Calculations on Y₄AuGa₁₂ (Im3̄m) with r2SCAN meta-GGA yield a calculated band gap of 0.00 eV.

With r2SCAN meta-GGA, we obtain for GdNi₂Ga (Pnma) a calculated band gap of 0.00 eV.

Calculations on Cs₂HfO₃ (Cmcm) with HSE06 hybrid DFT yield a calculated band gap of 5.43 eV.

With HSE06 hybrid DFT, we obtain for In₂GeTe (I4̄2d) a calculated band gap of 0.50 eV.

Calculations on CuIn3P2Te2 (P-4m2) with r²SCAN+rVV10 yield a calculated band gap of 0.31 eV.

With r2SCAN meta-GGA, we obtain for Nb5Ge3 (I4/mcm) a calculated band gap of 0.00 eV. Experimentally, it has a band gap of 0 eV (a metal, no gap).

With HSE06 hybrid DFT, we obtain for SrCaS₂ (P4/mmm) a calculated band gap of 3.44 eV.

With r2SCAN meta-GGA, we obtain for Ti₄FeSb₂ (I4/mcm) a calculated band gap of 0.00 eV.

Calculations on Mg2Ta2O7 (P21/c) with HSE06 hybrid DFT yield a calculated band gap of 4.94 eV.

With HSE06 hybrid DFT, we obtain for Ti3GeO8 (Cmmm) a calculated band gap of 3.14 eV.

Calculations on LiNiPO4 (Pnma) with r²SCAN+U yield a calculated band gap of 4.31 eV. When it is measured, the optical gap is 5.1 eV (powder, main absorption edge in diffuse reflectance).

With HSE06 hybrid DFT, we obtain for triarsenic acid (P1̄) a calculated band gap of 5.54 eV.

Calculations on MgTeF6 (R-3) with HSE06 hybrid DFT yield a calculated band gap of 5.72 eV.

With HSE06 hybrid DFT, we obtain for Sr₂MgTeO₆ (C2/m) a calculated band gap of 4.66 eV.

Calculations on ScAl₃N₄ (Cm) with HSE06 hybrid DFT yield a calculated band gap of 5.03 eV.

With r2SCAN meta-GGA, we obtain for ScNi3Ga2 (P63/mmc) a calculated band gap of 0.00 eV.